Simulation summary

Formula	Space group	System	experiment	Theory	Remark	Result
Mg$_2$AuInS$_4$	I$\bar{4}$2m, No. 121	-	-	r2SCAN meta-GGA	-	Raman shift of the strongest line 262 cm^-1; percentage share of the strongest Raman line in the spectrum's area 30; scattering efficiency per unit path length and solid angle of the strongest Raman peak 1200 ×10⁻⁹ per cm per sr; total Raman scattering efficiency 4200 ×10⁻⁹ per cm per sr; average electronic dielectric constant 5.57
Ag2CdP2S6	C2/c	-	-	r²SCAN+rVV10	-	rms vibrational amplitude of P in the a direction at 298 K 0.092 angstrom; r.m.s. amplitude of vibration of phosphorus parallel to the b axis at 298 K 0.093 angstrom; root mean square atomic displacement (P, ∥ c, 298 K) 0.120 angstrom; rms vibrational amplitude of S in the a direction at 298 K 0.108 angstrom; r.m.s. amplitude of vibration of sulfur parallel to the b axis at 298 K 0.110 angstrom; root mean square atomic displacement (S, ∥ c, 298 K) 0.138 angstrom
PbZrO$_4$	I4$_1$/a, No. 88	-	-	r2SCAN meta-GGA	-	formation energy per atom -2.31 eV/atom
ZnInON	Pmc2$_1$, No. 26	electrons in the conduction band	-	r²SCAN with spin–orbit coupling	The undoped crystal's own electrons and holes change the coefficient by 10 μV/K or more up to 10¹⁸ per cm³ at 600 K and up to 10¹⁹ at 900 K, and the second set's often at heavier doping and lower temperature too. Those values hang on the gap, and on giving electrons and holes the same relaxation time. r2SCAN usually makes a gap too narrow. HSE06 gives these bands a gap of 1.10 eV	thermopower at 300 K for a doping level of 1e+18 cm⁻³ -156 μV K⁻¹; thermopower at 300 K for a doping level of 1e+19 cm⁻³ -55 μV K⁻¹
BaPt2S4	P21/m	-	-	r2SCAN meta-GGA	-	average on-site force constant of Ba 45 N/m; average on-site force constant of Pt 244 N/m; average on-site force constant of S 181 N/m
BaBOF$_3$	P2$_1$/c, No. 14	-	-	r2SCAN meta-GGA	-	average on-site force constant of Ba 101 N/m; average on-site force constant of B 542 N/m; average on-site force constant of O 439 N/m; average on-site force constant of F 144 N/m
SnO (tin monoxide)	Pmn2$_1$, No. 31	p-type carriers	-	r²SCAN with spin–orbit coupling	-	thermopower at 900 K for a doping level of 1e+18 cm⁻³ 683 μV K⁻¹; thermopower at 900 K for a doping level of 1e+19 cm⁻³ 485 μV K⁻¹; thermopower at 900 K for a doping level of 1e+20 cm⁻³ 290 μV K⁻¹; thermopower at 900 K for a doping level of 1e+21 cm⁻³ 126 μV K⁻¹
vasilite (Pd$_{16}$S$_7$)	-	absolute temperature 300 K	-	r2SCAN meta-GGA	-	phonon frequency below which 50% of the heat is carried 44 cm^-1; phonon frequency below which 90% of the heat is carried 122 cm^-1
beta-bismuth trifluoride	-	p-type carriers	-	HSE06 with spin–orbit coupling	-	thermopower at 900 K for a doping level of 1e+18 cm⁻³ 828 μV K⁻¹; thermopower at 900 K for a doping level of 1e+19 cm⁻³ 629 μV K⁻¹; thermopower at 900 K for a doping level of 1e+20 cm⁻³ 431 μV K⁻¹; thermopower at 900 K for a doping level of 1e+21 cm⁻³ 232 μV K⁻¹
Mg3ZnS4	P-43m	-	-	r2SCAN meta-GGA	-	average on-site force constant of Mg 116 N/m; average on-site force constant of Zn 100 N/m; average on-site force constant of S 134 N/m
hexagonal potassium hexafluorosilicate	P6$_3$mc, No. 186	-	K2SiF6 (Fm-3m): refractive index 1.34 (at 589 nm)	HSE06 hybrid DFT	-	electronic contribution to the dielectric constant 1.88; refractive index 1.37; birefringence magnitude 0.007; reflectivity below the band gap 0.025; electronic polarizability volume 6.74 Å³ per formula unit
V9S8	P1	-	-	r2SCAN meta-GGA	-	rms atomic displacement of vanadium per Cartesian direction at 0 K 0.042 angstrom; rms atomic displacement of sulfur per Cartesian direction at 0 K 0.047 angstrom
MnPt$_3$Se$_8$	R$\bar{3}$m, No. 166	-	-	HSE06 hybrid DFT	-	electronic contribution to the dielectric constant 15.3; refractive index 3.91; birefringence magnitude 1.454; reflectivity below the band gap 0.351; electronic polarizability volume 53.2 Å³ per formula unit
Ti$_2$AlN	P6$_3$/mmc, No. 194	-	Debye temperature 600 K (211 MAX phase, diffraction)	r2SCAN meta-GGA	-	highest lattice vibrational frequency 618 cm^-1; mean phonon frequency 344 cm^-1; T$_D$ derived from the average phonon frequency 661 K; width of the widest forbidden frequency range between phonon bands 135 cm^-1; ZPVE 64.1 meV/atom; isochoric specific heat capacity (298 K) 0.574 J g⁻¹ K⁻¹
pyrite-type GeN$_2$	Pa$\bar{3}$, No. 205	-	-	r2SCAN meta-GGA	-	rms atomic displacement of germanium per Cartesian direction at 298 K 0.045 angstrom; rms atomic displacement of nitrogen per Cartesian direction at 298 K 0.051 angstrom
Li$_2$SO$_4$·H$_2$O	P2$_1$, No. 4	-	formation enthalpy -1736 kJ/mol for Li2H2SO5 (298.15 K, National Bureau of Standards evaluation of thermochemical measurements)	r2SCAN meta-GGA	-	formation energy per atom -1.75 eV/atom
CsCdPO$_4$ (cesium cadmium phosphate)	P2$_1$, No. 4	-	-	r2SCAN meta-GGA	signs depend on the cell's orientation	piezoelectric modulus e$_{14}$ 0.02 C/m2; piezoelectric modulus e$_{16}$ 0.15 C/m2; piezoelectric modulus e$_{21}$ 0.10 C/m2; piezoelectric modulus e$_{22}$ -0.27 C/m2; piezoelectric modulus e$_{23}$ 0.03 C/m2; piezoelectric modulus e$_{25}$ -0.01 C/m2
K$_2$ZnSb(SH)S$_3$	P$\bar{1}$, No. 2	p-type carriers	-	r²SCAN with spin–orbit coupling	-	thermopower at 900 K for a doping level of 1e+18 cm⁻³ 788 μV K⁻¹; thermopower at 900 K for a doping level of 1e+19 cm⁻³ 590 μV K⁻¹; thermopower at 900 K for a doping level of 1e+20 cm⁻³ 392 μV K⁻¹; thermopower at 900 K for a doping level of 1e+21 cm⁻³ 195 μV K⁻¹
Ir$_2$ZnAl	P4/mmm, No. 123	-	-	PBEsol with spin–orbit coupling	-	superconducting critical temperature T$_c$ at μ* = 0.10 0.00 K; superconducting critical temperature T$_c$ at μ* = 0.16 0.00 K
YNiSi	Pnma, No. 62	absolute temperature 600 K	-	r2SCAN meta-GGA	metallic, and in good metals electrons carry most of the heat; by r2SCAN, their part is 17 W/(m K) at 300 K; the lattice part leaves out scattering by electrons, so may be too high	a-axis phonon thermal conductivity κ$_{ph}$ 1.7 W/mK; κ$_{ph}$ ∥ b 2.6 W/mK; lattice part of the thermal conductivity along c 2.0 W/mK
GaPSe3S	P1	-	-	r²SCAN+rVV10	-	average on-site force constant of Ga 160 N/m; average on-site force constant of P 302 N/m; average on-site force constant of Se 135 N/m; average on-site force constant of S 153 N/m
C$_6$H$_4$MoN$_6$O$_8$Zn$_2$	I$\bar{4}$2m, No. 121	-	-	r²SCAN+rVV10 and r²SCAN	signs depend on the cell's orientation	piezoelectric modulus e$_{14}$ 0.00 C/m2; piezoelectric modulus e$_{36}$ 0.08 C/m2
ScZr$_3$Sb$_2$	I4mm, No. 107	-	-	r2SCAN meta-GGA	-	highest lattice vibrational frequency 250 cm^-1; mean phonon frequency 152 cm^-1; T$_D$ derived from the average phonon frequency 291 K; width of the widest forbidden frequency range between phonon bands 0 cm^-1; ZPVE 28.2 meV/atom; isochoric specific heat capacity (298 K) 0.253 J g⁻¹ K⁻¹
Ga$_4$SnSb$_2$Se	I$\bar{4}$2m, No. 121	absolute temperature 300 K	-	r²SCAN+rVV10	-	median mean free path of heat-carrying phonons 150 nm; median group velocity of heat-carrying phonons 2.0 km s⁻¹; median lifetime of the phonons responsible for heat conduction 66 ps
Pb$_2$OF$_2$	P4$_2$/nmc, No. 137	-	-	r2SCAN meta-GGA	-	average on-site force constant of Pb 128 N/m; average on-site force constant of O 134 N/m; average on-site force constant of F 41 N/m
MnGaTaO$_6$	P4$_2$nm, No. 102	-	-	r²SCAN+U and HSE06	signs depend on the cell's orientation	piezoelectric modulus e$_{15}$ -0.40 C/m2; piezoelectric modulus e$_{31}$ -0.34 C/m2; piezoelectric modulus e$_{33}$ 0.13 C/m2
AlSb (aluminum antimonide)	P4$_2$/mnm, No. 136	-	-	r²SCAN+rVV10	-	vibrational free energy at 50 K 35 meV/atom; vibrational free energy at 100 K 31 meV/atom; vibrational free energy at 200 K 11 meV/atom; vibrational free energy at 298 K -18 meV/atom; vibrational free energy at 600 K -151 meV/atom; vibrational free energy at 1000 K -385 meV/atom
BaSrTaN$_3$	C2/c, No. 15	-	-	r2SCAN meta-GGA	has imaginary modes	electronic contribution to the dielectric constant 6.39; refractive index 2.53; birefringence magnitude 0.296; reflectivity below the band gap 0.188; electronic polarizability volume 16.1 Å³ per formula unit; largest ω$_{LO}$ among the polar modes 799 cm^-1
SrTaF$_7$	P2$_1$/m, No. 11	-	-	r2SCAN meta-GGA	-	hole Fröhlich mass 4.7 m_e; Fröhlich effective mass for electrons 11 m_e
BaCu$_2$Sb$_2$	P4/nmm, No. 129	-	-	r2SCAN meta-GGA	-	unscreened plasma energy ħω_pl 4.5 eV; rms Fermi velocity 0.79 ×10⁶ m/s; spin-summed density of states at the Fermi energy 0.30 per eV per atom; total e–ph coupling constant 0.28; transport EPC parameter 0.32; phonon energy at which the cumulative transport electron-phonon coupling reaches half its total 11 meV
Nb$_2$Te$_3$O$_{11}$	P2$_1$2$_1$2, No. 18	-	-	r2SCAN meta-GGA	-	Raman shift of the strongest line 681 cm^-1; percentage share of the strongest Raman line in the spectrum's area 31; scattering efficiency per unit path length and solid angle of the strongest Raman peak 1100 ×10⁻⁹ per cm per sr; total Raman scattering efficiency 3500 ×10⁻⁹ per cm per sr; average electronic dielectric constant 4.49
Li2O2	Immm	-	Li2O2 (P63/mmc): highest zone-centre phonon 790 cm⁻¹ (powder, Raman)	r2SCAN meta-GGA	has imaginary modes; without LO-TO splitting	ω$_{max}$(Γ) 906 cm^-1